| Formula | Space group | Theory | Result | expt. |
|---|---|---|---|---|
| Ba1 Cl1 N1 Sr1 | P21/m, no. 11 | r2SCAN, of the electrons alone | birefringence magnitude 0.144; index of refraction (n) 2.141 | - |
| Cl3 Cs2 F12 Rb1 | C2/m, no. 12 | HSE06, of the electrons alone, at long wavelengths | birefringence magnitude 0.222; index of refraction (n) 1.487 | - |
| Cs1 In1 Te2 | I4/mcm, no. 140 | r2SCAN, of the electrons alone, at long wavelengths | birefringence magnitude 0.385; index of refraction (n) 2.464 | - |
| KLiF2 | Pbca | r2SCAN, of the electrons alone, at long wavelengths | birefringence magnitude 0.003; index of refraction (n) 1.396 | - |
| F6 In1 K1 Rb2 | Fm-3m, no. 225 | HSE06, of the electrons alone, at long wavelengths | birefringence magnitude 0.000; index of refraction (n) 1.400 | - |
| Na5H5B6O14 | P-1 | HSE06, of the electrons alone, at long wavelengths | birefringence magnitude 0.155; index of refraction (n) 1.507 | - |
| Cl1 Cs2 F5 Pb2 | Imm2, no. 44 | r2SCAN, of the electrons alone, at long wavelengths | birefringence magnitude 0.106; index of refraction (n) 1.711 | - |
| LiBePO4 | Pna21 | r2SCAN, of the electrons alone, at long wavelengths | birefringence magnitude 0.017; index of refraction (n) 1.580 | - |
| rhombohedral WS2 | - | r2SCAN, of the electrons alone, at long wavelengths | birefringence magnitude 1.307; index of refraction (n) 3.272 | WS2 (P63/mmc): size of the birefringence 1.31 (roughly, optically negative, for light of 1,550 nm, by spectroscopic ellipsometry, on exfoliated multilayer flakes); WS2 (layered, uniaxial, P63/mmc): refractive index 2.44 (at 1550 nm, along c, spectroscopic ellipsometry) |
| Bi3 La1 S6 | P21/m, no. 11 | r2SCAN, of the electrons alone, at long wavelengths | birefringence magnitude 0.216; index of refraction (n) 3.092 | - |
| delafossite AgRhO2 | - | r2SCAN, of the electrons alone, at long wavelengths | birefringence magnitude 0.052; index of refraction (n) 3.210 | - |
| Au1 Cs1 Se4 | C2/m, no. 12 | r2SCAN, of the electrons alone, at long wavelengths | birefringence magnitude 1.680; index of refraction (n) 3.074 | - |
| F2 Sr1 | Pnma, no. 62 | HSE06, of the electrons alone, at long wavelengths | birefringence magnitude 0.001; index of refraction (n) 1.492 | refractive index 1.482 (PbCl2 type, at 589 nm) |
| Ba1 Br2 Cl4 | C2/m, no. 12 | r2SCAN, of the electrons alone, at long wavelengths | birefringence magnitude 0.945 | - |
| RbAlMo2O8 | P-3m1 | HSE06, of the electrons alone, at long wavelengths | birefringence magnitude 0.030; index of refraction (n) 1.642 | - |
| Ca1 Cl3 Tl1 | Pnma, no. 62 | r2SCAN, of the electrons alone, at long wavelengths | birefringence magnitude 0.004; index of refraction (n) 1.809 | - |
| wurtzite BN | - | r2SCAN, of the electrons alone | birefringence magnitude 0.036; index of refraction (n) 2.111 | BN (hexagonal layered (hBN), P63/mmc): size of the birefringence 0.9 (single crystal, at 250 nm, optically negative, imaging spectroscopic ellipsometry); BN (zincblende, F-43m): refractive index 2.1 |
| Br1 F1 Pd1 | P2/c, no. 13 | r2SCAN, of the electrons alone | birefringence magnitude 0.739; index of refraction (n) 2.661 | - |
| BaAg4Te3 | P4/mmm | r2SCAN, of the electrons alone, at long wavelengths | birefringence magnitude 0.279; index of refraction (n) 3.315 | - |
| CeBiO3(IO3) | Pca21 | r2SCAN, of the electrons alone, at long wavelengths | birefringence magnitude 0.098; index of refraction (n) 2.459 | - |
| AlVO4 | P2/c | r2SCAN, of the electrons alone, at long wavelengths | birefringence magnitude 0.326; index of refraction (n) 2.505 | - |
| PbCuScS3 | Cmcm | r2SCAN, of the electrons alone, at long wavelengths | birefringence magnitude 0.100; index of refraction (n) 3.200 | - |
| antiperovskite Sr3GeO | Pnma, no. 62 | r2SCAN, of the electrons alone, at long wavelengths | birefringence magnitude 0.027; index of refraction (n) 3.381 | - |
| TlInS2-II | - | r2SCAN, of the electrons alone | birefringence magnitude 0.391; index of refraction (n) 2.981 | TlInS2 (C2/c): refractive index 2.58 (at 1100 nm, in the basal plane, 300 K, reflection and transmission) |